Computed values

| compound | space group | system | theory | remark | result | experimental value |
|---|---|---|---|---|---|---|
| MgZnSe2 | Pmn21, orthorhombic | - | WC | - | calculated band-gap energy 1.89 eV | - |
| CoAl | R-3m | +0.5% biaxial strain in the (0001) plane | r2SCAN+rVV10 | - | magnetic moment per atom 0.84 Bohr magnetons per atom | - |
| CdZn2S2Se | P3m1, trigonal | (0001)-plane biaxial strain: -1.2% | PBEsol | - | strain along the (0001) plane normal 0.824 % | - |
| RbZnScN2 | P-4m2, tetragonal | - | MACE-MPA-0 (machine-learned potential) | - | single-crystal elastic constant C44 6.14 GPa; Poisson's ratio (Voigt–Reuss–Hill average) 0.314 | - |
| Ti5C2N3 | I4/mmm, tetragonal | under uniaxial strain of +1.5% in the [001] direction | GFN1-xTB (tight binding) | - | average volume per atom 9.5 Å3/atom | - |
| MoTeO6 | Pmn21, orthorhombic | - | rev-vdW-DF2 | - | lattice parameter a 3.779 Å; cell parameter along the b axis 13.55 Å; lattice parameter c 3.809 Å; density 5.440 g cm⁻³; mean nearest-neighbor separation 1.844 Å; minimum first-shell distance around Te 1.831 Å | - |
| SrGaSO2 | P4/mmm, tetragonal | - | PET-OMat-S (machine-learned potential) | - | bulk modulus B 92 GPa | - |
| ScGe2SbS5 | P3m1, trigonal | - | HSE06 | - | calculated band-gap energy 1.08 eV | - |
| Ca2CrO4 | I4/mmm, tetragonal | - | PBEsol | - | DOS within ~0.2 eV of EF 0.343 states/eV per atom; spin polarization near the Fermi level 89.52 %; largest single-site spin moment (m_max) 1.675 Bohr magnetons | - |
| NaPO3 | R-3c, rhombohedral | (0001)-plane biaxial strain: +1.5% | PBE | - | E_strained − E_unstrained 1.160 meV per atom; half-trace of the in-plane stress tensor (compression negative) 1.002 GPa | - |
| CuPt-ordered InGaSb2 | R3m | - | r2SCAN+D4 | doubtful: it includes the strain energy of another functional's geometry | energy relative to the P-4m2 ordering 6.792 meV per atom | - |
| Pt | - | - | PBEsol | - | DOS within ~0.2 eV of EF 1.766 states/eV per atom; avg. Fermi velocity vF 4.373 10⁵ m/s; melting temperature 1809 K | melting point = 1769 °C (freezing point) |
| Sn4Se5S3 | Cm | - | PBE+D3(BJ) | - | lattice parameter a 13.07 Å; cell parameter along the b axis 7.553 Å; lattice parameter c 5.950 Å; density 5.462 g cm⁻³; mean nearest-neighbor separation 2.652 Å; angle β between the conventional lattice vectors a and c 90.31 deg | - |
| HfZr3O8 | Pmm2 | +1.5% biaxial strain in the (010) plane | SevenNet-l3i5 (machine-learned potential) | - | average volume per atom 11.8 Å3/atom | - |
| LiAlO2 | P63/mmc, hexagonal | - | SevenNet-l3i5 (machine-learned potential) | - | average volume per atom 10.0 Å3/atom | LiAlO2 (P41212): volume = 10.52 Å³/atom (diffraction) |
| PbSnO2 | P4mm, tetragonal | - | LDA (VWN) | - | effective mass of electrons 0.27 m₀ | - |